| Compound | Space group | System | lab value | Theory | Remark | Bulk modulus [GPa] |
|---|---|---|---|---|---|---|
| Li2SrGeSe4 | I-42m, tetragonal | - | - | PET-OMat-S (machine-learned potential) | - | 34 |
| TiCu3 | Pm-3m, cubic | - | - | LDA | doubtful | 167 |
| Ce2FeNiN | P4/mmm | - | - | r²SCAN | - | 124 |
| Ti2TaMo5 | P4_2/mmc, tetragonal | - | - | MACE-MPA-0 (machine-learned potential) | - | 213 |
| CdPb4SSe4 | I4/m, tetragonal | - | - | PET-MAD-S 1.6 (machine-learned potential) | - | 49 |
| Li2CdSiS2Te2 | C2 | - | - | PBEsol | - | 37 |
| Ba5As2OSe | P4/mmm, tetragonal | - | - | r²SCAN | - | 40 |
| ordered AgAl0.5Ga0.5S0.5Se1.5 | P1, triclinic | - | - | PET-MAD-S 1.6 (machine-learned potential) | - | 47 |
| MnGeN2 | P6_3/mmc, hexagonal | - | - | PBEsol | - | 177 |
| Ba2CoPO6 | Fm-3m | on the lattice of Sr2CoPO6 | - | PBEsol | - | 245 |
| GaS | P-3m1 | - | GaS (P63/mmc): bulk modulus 37 GPa | PET-OMAD-S+D3(BJ) (machine-learned potential) | - | 41 |
| V6AgSe8 | R-3, rhombohedral | - | - | SevenNet-l3i5 (machine-learned potential) | - | 62 |
| La2Rh4CuBi3 | P-4m2 | - | - | PBEsol | - | 116 |
| VFeCoNi | Pmmm | - | - | r²SCAN | doubtful | 183 |
| Ti3PbO | Pm-3m | - | - | SevenNet-0 (machine-learned potential) | - | 186 |
| LaLuNi4Ga2 | P-6m2, hexagonal | - | - | r²SCAN | - | 97 |
| U2Fe3Al | P6_3/mmc, hexagonal | - | - | r²SCAN | doubtful | 107 |
| ZnPo | F-43m | - | - | PET-MAD-S 1.6 (machine-learned potential) | - | 42 |
| TiWInC | P6_3mc, hexagonal | - | - | PBEsol | - | 177 |
| NbS2 | Pa-3 | - | NbS2 (3-layer polytype, R3m): bulk modulus 57 GPa (powder X-ray diffraction in a diamond anvil cell to 14 GPa) | GFN1-xTB (tight binding) | doubtful: this method may have relaxed the cell to another structure than the given one | 76 |
| Ag9Li | P4/m, tetragonal | - | - | SevenNet-0 (machine-learned potential) | - | 80 |
| La3AuN3 | P4/mmm | - | - | vdW-DF2 | - | 104 |
| Co2HfZr2S8 | C2/m, monoclinic | - | - | PET-OMat-S (machine-learned potential) | - | 71 |
| HfRu3Si4 | Pm, monoclinic | - | - | PET-OMat-S (machine-learned potential) | - | 173 |